{"compound": "tetragonal InGaBi2 intermetallic", "space_group": "I-42d", "method": "r2SCAN", "average DOS within approximately ±0.2 eV of the Fermi level [states/eV per atom]": 0.047}
{"compound": "hexagonal CHF3", "space_group": "P63", "system": "under 8 GPa pressure", "method": "TASK", "theoretical minimum direct band gap [eV]": 13.23}
{"compound": "Ba2TiPbO6", "space_group": "P4/mmm", "method": "LDA", "ΔHf [eV atom⁻¹]": -2.78}
{"compound": "delta-GaSe", "space_group": "P63mc", "system": "uniaxial strain ε = +2.4% along [1-100]", "method": "r²SCAN+D3(BJ)", "volume per atom [Å3/atom]": 24.8, "experimental value": "unstrained GaSe (P63mc): volume 24.41 Å³/atom (diffraction)"}
{"compound": "TiIrCo4", "space_group": "F-43m", "system": "+1.2% uniaxial strain along [001]", "method": "MS-B86bl", "remark": "doubtful", "average DOS within approximately ±0.2 eV of the Fermi level [states/eV per atom]": 0.923, "spin polarization around the Fermi energy [%]": -49.20, "max. atomic spin moment ms [Bohr magnetons]": 1.656}
{"compound": "BaYSe2Cl", "space_group": "P4/mmm", "method": "HSE06", "C33 [GPa]": 115.7, "C44 [GPa]": 13.48, "ν_VRH": 0.282, "longitudinal wave velocity of the polycrystalline aggregate [km s⁻¹]": 4.262, "transverse sound velocity vt of the polycrystalline aggregate [km s⁻¹]": 2.346, "Debye temperature from elastic wave velocities [K]": 247.0}
{"compound": "hexagonal KSrSb (potassium strontium antimonide)", "space_group": "P63/mmc", "method": "PBEsol", "a [Å]": 5.779, "c [Å]": 7.083, "mass density [g/cm³]": 4.028, "average distance from each atom to its closest neighbor [Å]": 3.405}
{"compound": "C28H14Cl2N4", "space_group": "P-1", "method": "vdW-DF2", "lowest zone-center optical phonon frequency (negative if imaginary) [1/cm]": 47.42}